Calculated properties

V-Mo-Mn compound V4MoMn5 in P4/mmm, tetragonal, (110) surface plane, 8.1 Å thick film by DFT (r2SCAN) -> density of states within about 0.2 eV of the Fermi level 0.793 states/eV per atom
Ti3VTe8 in R-3m, sheet, 1 layer by r2SCAN+D3(BJ) -> formation energy -0.62 eV/atom
SiGe in Imm2, neutral Si vacancy (site 5 of 5), 32-atom cell by DFT (r2SCAN) -> mean outward shift of the defect site's first shell of neighbours -0.148 Å, largest shift of a host atom 0.284 Å
YPo in Fm-3m, cubic, (001) surface plane, 9.4 Å thick film by DFT (r2SCAN) -> mean distance to the nearest neighbour 3.060 Å, distance between the film's outermost nuclei 6.931 Å, shortest distance between two atoms 2.921 Å
hafnium platinum sulfide (HfPt2S6) in R-3, rhombohedral, sheet, 1-layer slab by HISS+SOC -> calculated band gap 2.81 eV
SnSSe in C2/c, monoclinic, sheet, 1-layer slab by HSE06+D3 -> calculated band gap 1.92 eV [expt.: SnSSe (alloy, P-3m1): band gap = 1.59 eV (nanostructure, diffuse reflectance)]
TiMoGe4 in C2/m, neutral Mo vacancy, 36-atom cell by r2SCAN+SOC -> density of states within about 0.4 eV of the Fermi level 0.456 states/eV per atom
Ta-Nb-Mo compound TaNb2Mo3 in Amm2, orthorhombic, (010) surface plane, 8.0 Å thick film by HSEsol -> work function 3.69 eV
BaYSe2F in P4/mmm, tetragonal, point defect In_Y, site fraction 1/8 by DFT (r2SCAN) -> substitution energy 4.75 eV
Ba-In-Bi compound Ba3In2Bi4, (010) film, thickness ≈ 7 Å, indices referred to the ordered cell, Al substituted for the outermost In by hybrid DFT (HSE06) -> calculated band gap 0.42 eV
WRh in P4/mmm, (101) surface, 4.5 Å film by PET-OMAD-S (machine-learned potential) -> surface energy 2.43 J/m2
B2NP in Pmc2_1, orthorhombic, (110) surface plane, 10.0 Å thick film by DFT (r2SCAN) -> surface energy 0.44 J/m2
4H-ZnS, point defect Bi_S (site 2 of 2), site fraction 1/16 by SCAN+rVV10 (remark: doubtful) -> calculated widest gap near the Fermi level 0.959 eV [expt.: undoped ZnS (4H, P63mc): band gap = 3.85 eV]
strontium magnesium sulfide (Sr2MgS3) in P-3m1, trigonal, (10-10) surface plane, 3.5 Å thick film by hybrid DFT (HSE06) -> calculated band gap 1.59 eV
yttrium platinum arsenide (Y2PtAs2), (11-20) film, thickness ≈ 8 Å, indices referred to the ordered cell, Ni substituted for the outermost Pt by HISS -> calculated band gap 0.49 eV
B1 AgF, (001) surface plane, 12.2 Å thick film by rev-vdW-DF2 -> density of states within about 0.2 eV of the Fermi level 0.441 states/eV per atom